First-principles data

Calculations on A-site-ordered spinel LiInCr₄S₈ with r2SCAN meta-GGA yield a particle elongation (Gibbs–Wulff construction) of 1, a flatness of the Wulff polyhedron of 1, a Wulff area fraction of the main facet family of 69 %, a surface energy weighted by Wulff facet area fractions of 0.629 J/m^2 and a formation energy at a particle size of 5 nm of -1.001 eV atom⁻¹. With HSE06 with spin-orbit coupling where it matters, over all directions, we obtain for TlSrVO₄ in P2₁2₁2₁ a m_e* of 2.23 m₀. Calculations on inverse Heusler Mn2RuSi in F-43m with r2SCAN meta-GGA yield a net spin moment of 0.50 μB/atom. With r2SCAN meta-GGA, we obtain for NaPd₃O₄ in Pm-3n a density ρ of 7.42 g/cc, an E_compound − E_competing phases of -56 meV per atom, an E_coh per atom of 3.98 eV atom⁻¹ and a DOS(E_F) of 0.31 per eV per atom. With r2SCAN+rVV10, we obtain for CuPtTe₄ in P2/m a shear modulus G of 30 GPa and a modulus of elasticity in tension of 77 GPa. Calculations on Tl₂Hg₃Se₄ in C2/c with r2SCAN+rVV10 yield a formation energy per atom of -0.33 eV atom⁻¹. With r2SCAN meta-GGA, we obtain for GdMg₂Sn in P4/mmm a V/N of 24.3 Å³ per atom. Calculations on Mg3V2O8 in Cmce with HSE06 hybrid DFT yield a net spin moment of 0.00 μB/atom. With DFT (PBEsol), we obtain for Hf₂TiN₃ in I4/mmm a formation energy per atom of -1.87 eV atom⁻¹. Calculations on Pt3Cu4Zn in Immm with r2SCAN meta-GGA yield a bulk modulus B of 197 GPa. Calculations on the neutral point defect V_{Sr} in Sr₃Au₄Ge₄ in Immm (Sr-rich) with r2SCAN meta-GGA yield an E_form of 3.59 eV. With r2SCAN meta-GGA, we obtain for the (102) surface of AgMg2GaSe4 in I-42m an ionization energy of 5.85 eV. Experimentally, YAsO4 (I41/amd) has a density of 4.87 g/cm³ (chernovite). With r2SCAN meta-GGA, we obtain for chernovite (YAsO₄) a density ρ of 4.81 g/cc, an E_compound − E_competing phases of -188 meV per atom and an E_coh per atom of 5.65 eV atom⁻¹. With r2SCAN+rVV10, we obtain for In4Sb3Se in I-42m (remark: with most of the surface rearranged) a particle elongation (Gibbs–Wulff construction) of 1.12, a flatness of the Wulff polyhedron of 1, a Wulff area fraction of the main facet family of 38 %, a surface energy weighted by Wulff facet area fractions of 0.392 J/m^2, a formation energy at a particle size of 5 nm of -0.106 eV atom⁻¹ and a Wulff crystal sphericity of 0.96. Calculations on the (10-1) surface of BaS2 in C2/c with r2SCAN+rVV10 yield a surface energy γ of 0.36 J/m^2. Calculations on the Zr₄ZnO₂ (130) surface in Cmcm with RPBE yield an E_ads(H) from RPBE of -1.18 eV. Calculations on Ta₃MoS₈ in R3m with r2SCAN+rVV10 yield a density ρ of 6.47 g/cc, an E_coh per atom of 5.78 eV atom⁻¹ and a DOS(E_F) of 0.322 per eV per atom. With r2SCAN meta-GGA, we obtain for BaHo₂O₄ in Pnma a V/N of 15.3 Å³ per atom. With r2SCAN meta-GGA, we obtain for the point defect Brᵢ in ordered PbZr₀.₅Ti₀.₅O₃ in P4mm a Δμ_tot of the cell upon incorporation of a single Br atom of 1 μB. Experiment gives In3PS3 (cubic) a density of 4.99 g/cm³. With r2SCAN+rVV10, we obtain for In₃PS₃ in P3m1 a density ρ of 4.59 g/cc, an E_compound − E_competing phases of 45 meV per atom and an E_coh per atom of 3.57 eV atom⁻¹. Calculations on the HfTa₁₁Si₂₄ (10-1) surface in C2 with r2SCAN meta-GGA yield a surface energy γ of 2.37 J/m^2. With r2SCAN+U, we obtain for Ca3V5O12 in R-3c a V/N of 12.0 Å³ per atom. With r2SCAN meta-GGA, we obtain for Zr₆ON₂ in P4₂/mnm (slab: large) an E_ad of H using r²SCAN of -1.318 eV. Calculations on the TiGeO₃ (0001) surface in R-3 with r2SCAN+U+rVV10 yield a surface energy γ of 0.13 J/m^2. Calculations on Mg₃V₄(PO₄)₆ in P-1 with r2SCAN+U yield a max. atomic moment of 1.51 μB, a volume magnetization μ_0M of 0.00 T and an E(lowest non-FM order) − E(FM) of -10 meV per magnetic atom. With r2SCAN, against HSE06's band edges, we obtain for the point defect Ni_{Ag} in Ag₃NSeO₃ in R3c a donor depth below E_c of 0.39 eV and a depth ΔE of the deepest defect level from the closer of E_c and E_v of 0.39 eV. Calculations on the (110) surface of Re3Fe in I4/mmm with r2SCAN meta-GGA yield a surface energy γ of 3.29 J/m^2. Calculations on Sc₃Pd₄ in R-3 with r2SCAN meta-GGA yield a V/N of 17.4 Å³ per atom. With r2SCAN+rVV10, we obtain for ZrAsS in P4/nmm a density ρ of 6.02 g/cc, an E_compound − E_competing phases of 124 meV per atom, an E_coh per atom of 5.36 eV atom⁻¹ and a DOS(E_F) of 0.40 per eV per atom. With r2SCAN+rVV10, we obtain for CuIn₂AsSe₂ in I-4m2 a shear modulus G of 24 GPa and a modulus of elasticity in tension of 65 GPa. Calculations on Mg₂VN₃ in Cc with r2SCAN meta-GGA yield a V/N of 9.9 Å³ per atom. Experimentally, PbO2 (P42/mnm) has a volume of 13.87 Å³/atom (diffraction). With r2SCAN meta-GGA, we obtain for beta-PbO₂ (no spin) a V/N of 14.1 Å³ per atom.